Simulation summary

Compound	Space group	Case	Functional	Remark	Result	experiment
Hf1 O7 Si1 Y2	#8	under uniaxial strain of +0.5% in the [001] direction	DFT (LDA)	doubtful	reciprocal of the direction-averaged inverse hole effective mass 1.624 m0	-
Cd2 Pb1 Se1 Te2	#8	-	DFT-PBEsol	-	effective mass of electrons 0.31 m0	-
nickel antimony sulfide (NiSbS)	#198	+1.6% (001) biaxial strain	DFT-PBEsol	-	density of states N(E) averaged over approximately E_F ± 0.4 eV 0.451 states/eV per atom; E(ε) − E(0) 5.686 meV atom⁻¹; mean biaxial stress (tension positive) 3.502 GPa	-
Y2ScAlO6	I4/m	at 4 GPa	PET-OMAD-S (machine-learned potential)	-	average volume per atom 10.8 Å3/atom	-
Au2NiF5	Cmcm	-	DFT-r2SCAN	-	magnetic moment 0.00 μ_B/atom	-
zinc silicon nitride (ZnSiN₂)	#160	+1.2% (0001) biaxial strain	PET-OMat-S+D3(BJ) (machine-learned potential)	-	E(ε) − E(0) 3.428 meV atom⁻¹; mean biaxial stress (tension positive) 4.362 GPa	-
ZrTiS2Se2	Pm	+2.4% biaxial strain in the (100) plane	PBE+D3(BJ)	-	maximum first-shell bond length around selenium 2.698 Å; strain along the (100) plane normal -1.192 %	-
Mo1 Ti1	#65	applied [100]–[010] shear of +2.25%	DFT-PBEsol	-	mean nearest-neighbour (NN) spacing 2.639 Å; minimum first-shell distance around Mo 2.639 Å; maximum first-shell bond length around molybdenum 3.141 Å	-
rock-salt zirconium mononitride	#225	-2.4% [001] uniaxial strain, lateral dimensions fixed	DFT-PBEsol	-	density of states N(E) averaged over approximately E_F ± 0.2 eV 0.322 states/eV per atom; average v_F 10.33 10⁵ m/s	-
B2 In1 N2 Sb1	#156	under 3 GPa	r²SCAN+D3(BJ)	-	relative change in volume ΔV/V_0 -2.453 %	-
ordered InSe₀.₅S₀.₅	#186	-	DFT (LDA)	-	average volume per atom 26.3 Å3/atom	-
copper cobaltite spinel	-	-	PBE+U	doubtful: the cells may be in different spin or electronic states, so their differences needn't come from the stated change	density of states N(E) averaged over approximately E_F ± 0.4 eV 0.699 states/eV per atom; spin polarization near E_F 46.22 %; maximum atom-resolved spin moment 2.660 μB	-
rock-salt SnTe	Fm-3m	-	rev-vdW-DF2	-	Hill shear modulus 26.84 GPa; Hill-averaged Young's modulus 65.72 GPa; elastic stiffness c11 113.3 GPa; elastic stiffness c12 2.89 GPa; elastic stiffness c44 15.81 GPa	shear modulus 20.8 GPa (isotropic average of measured elastic constants), Young's modulus 51.2 GPa (ultrasonic pulse echo), C11 112.5 GPa (298 K), C12 7.5 GPa (298 K), C44 11.72 GPa (298 K)
ordered Hf₀.₅Ti₀.₅Ge₀.₅Si₁.₅	#5	-	DFT-PBE	-	average volume per atom 15.7 Å3/atom	-
TaFePtNi	P4mm	-	PET-OMat-S (machine-learned potential)	-	average volume per atom 14.1 Å3/atom	-
ordered Zr₀.₅Ti₀.₅Ge	#59	-	DFT-PBEsol	-	E_f -0.61 eV/atom	-
pyrite titania	-	-	GW (G0W0@PBE)	-	calculated band-gap energy 2.51 eV	TiO2 (phase not stated): band gap 3.0 eV (bulk)
In3 P2 Sb1	#44	applied [010]–[100] shear of +6.75%	PET-OMat-S (machine-learned potential)	-	E(ε) − E(0) 7.358 meV atom⁻¹; shearing stress 1.174 GPa	-
As1 Cl1 Ga1 Li1	#24	-	DFT-PBE	-	calculated minimum direct band gap 1.195 eV	-
Co8 Cu1 Mo1 Nb2	#115	-	DFT-PBE	-	calculated band-gap energy 0.00 eV	-
ordered Ba₀.₅Sr₀.₂₅Ca₀.₂₅TiO₃	#139	-2% (110) biaxial strain	PBE0	-	calculated band-gap energy 4.14 eV	-
Cd3 Pb1 S2 Se2	#8	-1% (100) biaxial strain	DFT-PBEsol	doubtful	reciprocal of the direction-averaged inverse hole effective mass 0.754 m0	-
SnSiO4	P21	-	DFT-PBEsol	-	average volume per atom 17.9 Å3/atom	-
Al1 Ga1 O3	#155	-	HSE06@PBE	-	calculated minimum direct band gap 5.956 eV	Al1 Ga1 O3 (alloy, R-3c): band gap 6.45 eV (film, XPS energy-loss onset)